Simulation summary

tantalum pentoxide (No. 59); HSE06@PBE; calculated direct band gap 4.702 eV [measured: Ta2O5 (Amm2): band gap = 4.0 eV (powder, diffuse reflectance)]
paraelectric LiNbO3 (R-3c); PBE; calculated direct band gap 2.756 eV [measured: LiNbO3 (R3c): smallest direct gap = 3.9 eV (single crystal, 298 K, direct transition)]
SnGe<sub>2</sub>SiO<sub>8</sub> (No. 5), -1.5% biaxial strain in the (100) plane; HSE06@PBE; calculated direct band gap 4.741 eV
Pb<sub>2</sub>GeSiO<sub>8</sub> (No. 35), on the lattice of Sn2GeSiO8; LDA; calculated direct band gap 0.486 eV
GeSi3 (P-4m2); PBEsol; calculated direct band gap 0.524 eV
Pb5SeTe4 (R-3m), -4.5% uniaxial strain along [11-20]; HSE06; calculated direct band gap 0.841 eV
rutile germanium dioxide (No. 136); HSE06; calculated direct band gap 3.157 eV [measured: band gap = 4.68 eV (rutile)]
Ge2SSe (Pmn21), -0.5% biaxial strain in the (010) plane; PBE0@PBE; calculated direct band gap 2.284 eV [measured: unstrained Ge2SSe (alloy, Pnma): smallest direct gap = 1.38 eV (polarised absorption and photoreflectance)]
MgSc<sub>2</sub>C<sub>2</sub> (No. 187), -1% biaxial strain in the (0001) plane; HSE06; calculated direct band gap 0.645 eV
Al<sub>4</sub>TeSe<sub>2</sub>S (No. 156), +2.25% shear strain between [1-100] and [11-20]; GW (G₀W₀@PBE); calculated direct band gap 2.253 eV
NaLiTa<sub>2</sub>O<sub>6</sub> (No. 146); HSE06@PBE; calculated direct band gap 5.235 eV
spinel ZnCo<sub>2</sub>S<sub>4</sub>, +3% uniaxial strain along [001]; revPBE; calculated direct band gap 0.760 eV
zinc telluride; r2SCANh; calculated direct band gap 2.459 eV [measured: band gap = 2.28 eV (298 K)]
chalcopyrite InGaP2 (I-42d), +3% biaxial strain in the (001) plane; PBEsol; calculated direct band gap 0.721 eV [measured: unstrained InGaP2 (alloy, F-43m): band gap = 1.9 eV (295 K)]
LaBiAl<sub>2</sub>O<sub>6</sub> (No. 155); revPBE; calculated direct band gap 2.699 eV
HfZrTi<sub>2</sub>O<sub>8</sub> (No. 21), -2% biaxial strain in the (100) plane; PBE; calculated direct band gap 2.156 eV